DFT results

Calculations on ZnCd2Se2S (No. 44) with r2SCAN+rVV10 yield a bulk elastic modulus of 61 GPa.
With r2SCANh, we obtain for CdHg2Te2Se (No. 44) a calculated band gap E_g of 0.39 eV.
With HSEsol, we obtain for SnNbO4 (Cm) an electronic part of the relative permittivity (ε_el) of 5.31, a wavenumber of the lowest optical phonon at the Γ point of 72 1/cm and a highest zone-centre vibrational frequency including the LO shift of 902 1/cm.
With r2SCANh, of the electrons alone, at long wavelengths, we obtain for LN-type TiZnO3 a linear birefringence of 0.133 and a refractive index n of 2.264.
Calculations on the Cd2Na13 (012) surface (No. 2) with r2SCAN+rVV10 yield a surface energy per unit area of 0.31 J/m2.
Calculations on CaNb2O4 (Pbcm) with r²SCAN yield a density of 5.48 g/cm^3, an E_hull (compound itself excluded from the hull) of -81 meV/atom and a cohesion energy of 6.67 eV/atom.
With r2SCAN+rVV10, we obtain for CaMo6S8 (R-3) a largest intraband plasma frequency of 1.71 eV and a plasma frequency anisotropy ω_p,max/ω_p,mid of 1.1.
With G0W0 from r2SCAN, with spin-orbit coupling where it matters, at 300 K, we obtain for GaBiTe (No. 62) a DOS mass of electrons m_de from G0W0 quasiparticle bands of 0.37 m_e.
With r2SCAN+rVV10, we obtain for Sr3AlO4F (I4/mcm) a cell volume per atom of 14.0 Å3/atom.
With r2SCAN+U, we obtain for ZnNa4O3 (No. 9) a bulk elastic modulus of 52 GPa.
Calculations on Er2LaSi4 (No. 71) with phonons alone in r2SCAN, at 300 K yield a conduction-electron mean free path at 300 K calculated with r2SCAN plus any correction for spin-orbit interaction of 9.5 nm and a resistivity due to electron-phonon scattering at 300 K of 31.33 micro-ohm cm.
With r²SCAN, we obtain for the (010) surface of SrGa2O4 (P21/m) a surface energy per unit area of 0.77 J/m2.
Calculations on LiSrGa4 (P-6m2) with r²SCAN yield a bulk elastic modulus of 49 GPa.
With AMSET without the carriers' screening of phonons (r2SCAN's bands fitted to HSE06's, with spin-orbit coupling), we obtain for SiTeS (No. 14) a Seebeck coefficient calculated with AMSET at 600 K and a hole concentration of 10¹⁹ cm⁻³ of 554 uV/K, a 1/τ_POP (holes, pure crystal, 600 K) of 171.1 per ps and a relative contribution of polar optical phonons to hole scattering in the pure crystal at 600 K of 62 %.
With PBEsol+DMFT at 600 K with no U on the anions, we obtain for MgFeGaO4 (P4122) (double counting: following, bands: pbesol, kelvin: 600, wavelength: 633) a calculated paramagnetic bandgap E_g in the dynamical mean-field theory optics calculation of 2.1 eV, a DMFT-calculated reflectivity R at λ = 633 nm of 11 %, an α(633 nm) from DMFT of 0.0 per μm, a photon energy at which an insulator's DMFT absorption coefficient reaches 5 μm⁻¹ of 3.6 eV and a DMFT solar absorptance of an insulating film 200 nm thick of 5 %.
With r²SCAN, we obtain for LaCO (C2/m) a heat of formation of -2.13 eV/atom. In the lab, LaCO (C2/m) shows a formation enthalpy of -1339 kJ/mol for La2O2C2 (CO equilibrium pressure over La2O3 + C).